With PW91, we obtain for AgCo₂Rh (#156) a cell volume per atom of 14 Å3/atom.
Calculations on ordered Mg₀.₅Cd₀.₅S₀.₇₅Se₀.₂₅ (#156) with GGA-PBE yield a cell volume per atom of 26 Å3/atom.
Calculations on ordered Hg₀.₅Zn₀.₅S₀.₆₂₅Se₀.₃₇₅ (#8) (under uniaxial strain of +3% in the [100] direction) with r²SCAN yield a cell volume per atom of 24 Å3/atom.
Calculations on ordered In₀.₅Ga₀.₅P (#59) with GFN1-xTB (tight binding) yield a cell volume per atom of 19 Å3/atom.
With LDA, we obtain for wurtzite AlN (P63mc) (-1% uniaxial strain along [11-20]) a cell volume per atom of 10 Å3/atom. As measured, unstrained AlN (P63mc) has a volume of 10.43 Å³/atom (diffraction).
With GFN1-xTB (tight binding), we obtain for AsIn₃P₂ (#156) a cell volume per atom of 27 Å3/atom.
With GGA-PBE, we obtain for Cr₂Nb₄Zn₇ (#166) a cell volume per atom of 15 Å3/atom.
Calculations on cubic BaMoO₃ with GGA-PBEsol yield a cell volume per atom of 13 Å3/atom.